First-principles data

According to r²SCAN+rVV10, TlAl2F7 in Cmcm has a bulk modulus of 57 GPa.

At the DFT (PBE) level, Ba(OH)2·H2O in Pmc21 shows a total magnetic moment per atom of 0.00 μB per atom.

At the a fit to the RPA's screening (on r²SCAN's bands) level, Tl2BaSnTe4 in I-42m shows a screening wave vector of 1.15 Å⁻¹.

According to r²SCAN+rVV10, ScReF7 in I4mm has a mean atomic volume of 13.5 Å^3/atom.

At the DFT (r2SCAN) level, Ni2CrTiO6 in R3 shows a largest site-resolved magnetic moment of 1.62 μB, a μ0M of 0.24 T and an energy change from FM to the most stable non-FM ordering of -46 meV per magnetic atom.

According to DFT (r2SCAN), NpCoC2 in P4/nmm has a crystallographic density Dx of 11.66 g/cm3, an atomisation energy per atom of 6.22 eV per atom and a DOS at the Fermi level of 0.567 per eV per atom.

According to DFT (r2SCAN), Gd3UN4 in I4/mmm has a ΔHf of -1.73 eV per atom.

At the DD-r²SCANH with spin-orbit coupling level, orthorhombic calcium metatantalate shows an energy by which the lowest direct gap exceeds the band gap with the DD-r2SCANH functional of 0.00 eV.

At the DFT (r2SCAN) level, CsNaThF6 in R-3 shows a mean atomic volume of 16.6 Å^3/atom.

At the DFT (r2SCAN) level, TaVW2 in Fm-3m shows a total magnetic moment per atom of 0.00 μB per atom.

According to DFT (r2SCAN), Ca(ClO4)2 in C2/m has a crystallographic density Dx of 2.33 g/cm3, an energy relative to the most stable decomposition products of 137 meV/atom and an atomisation energy per atom of 3.12 eV per atom. In the lab, Ca(ClO4)2 (Pbca) shows a density of 2.651 g/cm³ (298 K).

At the DFT (PBE) level, GaNb4S8 in F-43m shows a mean atomic volume of 19.6 Å^3/atom. When GaNb4S8 (F-43m) is measured, the volume is 19.14 Å³/atom (293 K, diffraction).

At the DFT (r2SCAN) level, Ba3Al4 in I4/mmm shows a total magnetic moment per atom of 0.00 μB per atom.

At the DFT (r2SCAN) level, Fe6NiRh in P4/mmm shows a ΔHf of -0.10 eV per atom.

According to hybrid DFT (HSE06), SeI2 in P42/mnm has a computed direct band gap of 1.67 eV.

According to r²SCAN+U, LuInF6 in R-3 has a mean atomic volume of 17.0 Å^3/atom.

At the r²SCAN+rVV10 level, KTi3Cl6 in C2/m shows a crystallographic density Dx of 2.82 g/cm3 and an atomisation energy per atom of 4.15 eV per atom.

According to DFT (PBE), KBrF2 in R-3m has a crystallographic density Dx of 2.56 g/cm3 and an atomisation energy per atom of 2.92 eV per atom.

According to hybrid DFT (HSE06), ThReO4(PO4) in I-4m2 has a computed band-gap energy of 3.76 eV.

At the PET-MAD, anharmonic (SCPH), on a structure that the potential relaxed and DFT didn't level, Rb3LaF6 in R3 (temperature: 300) shows a MLIP-based SCPH lowest static phonon frequency of the superlattice at 300 K of 11 1/cm, a lowest cell-doubling ω_static (SCPH, 300 K, MLIP) of 11 1/cm, a static frequency of the lowest-lying zone-centre optic mode, provided it is polar, at 300 K by SCPH with a machine-learning interatomic potential of 30 1/cm, an anharmonicity measure σ^A at 300 K (SCPH, MLIP) of 0.41, a vibrational free energy at 300 K from SCPH with a machine-learned potential of -37.4 meV/atom and a temperature above which the structure is dynamically stable by SCPH with a machine-learning interatomic potential of 0.0 K.

At the r²SCAN+rVV10 level, Se in R-3 shows a total magnetic moment per atom of 0.00 μB per atom.

According to DFT (r2SCAN), Li5NiSb2 in P-6m2 has a crystallographic density Dx of 3.87 g/cm3, an energy relative to the most stable decomposition products of 93 meV/atom, an atomisation energy per atom of 2.75 eV per atom and a DOS at the Fermi level of 0.35 per eV per atom.

According to hybrid DFT (HSE06), PdBrCl in P21 has a computed band-gap energy of 1.78 eV.

At the r²SCAN+rVV10 level, CsSnI3 in Pnma shows a mean atomic volume of 45.5 Å^3/atom. Experiment gives it a volume of 43.59 Å³/atom (300 K, diffraction).